crystal, symmetry, system, theory, atomic volume [Å^3/atom], experimental value
BeCsP, P4/nmm, -, DFT-PBEsol, 24.0, -
Cd2Ca2KAs3, R-3m, -, mBEEF, 30.0, -
PdPt4MgSb, P4/mmm, -, DFT-r2SCAN, 16.9, -
CaO, -, -, revTPSS, 14.0, "volume 13.92 Å³/atom (300 K, diffraction)"
MoTi3Si2, Fmm2, uniaxial strain ∥ [010]: +1%, DFT-PBEsol, 14.9, -
Ta3NbW4, P4/mmm, -, DFT-r2SCAN, 16.8, -
LaCsSTe, R3m, -, PET-MAD-S 1.6 (machine-learned potential), 37.4, -
BiGaSe, P21/m, -, HSE06+D3(BJ), 27.5, -
FrYTe2, P63/mmc, -, DFT-HSE06, 40.4, -
Mo2AlTlO8, P-3m1, -, DFT-PBEsol, 16.4, -
VRh2Ga, P4/mmm, -, PET-MAD-S 1.6 (machine-learned potential), 13.6, -
AlIr2Sr2Si, P4mm, -, DFT-HSE06, 23.8, -
AlGa2P3, P3m1, -, DFT (LDA), 20.1, -
PdPtRhTa, I-4m2, -, optPBE-vdW, 15.6, -
GaNi2Pd, P4/mmm, ε_biax = -0.8% in the (110) plane, DFT-r2SCAN, 12.2, -
Ag2BaAs2, I4/mmm, -, SevenNet-l3i5 (machine-learned potential), 24.3, "volume 23.02 Å³/atom (295 K, diffraction)"
Ga2GeSe, I-42d, -, DFT-PBEsol, 23.6, -
ZnCuAgGeTe4, I-4, ε_biax = +1.5% in the (001) plane, MACE-MPA-0 (machine-learned potential), 30.3, -
B1 HfN, -, -, SG4, 11.3, volume 11.53 Å³/atom (diffraction)
Ga2Mg3O6, R3m, ε_biax = -0.8% in the (0001) plane, MACE-MPA-0 (machine-learned potential), 11.4, -
Tl2Al2TeSe3, P3m1, -, DFT-r2SCAN, 25.3, -
Sc2CuLiSe4, I-42m, -, PET-OMat-S (machine-learned potential), 25.6, -
TlLa2Te, Cmcm, -, DFT-PBEsol, 32.4, -
CsNaS, P-6m2, -, DFT-PBEsol, 31.3, CsNaS (P4/nmm): volume 30.43 Å³/atom (diffraction)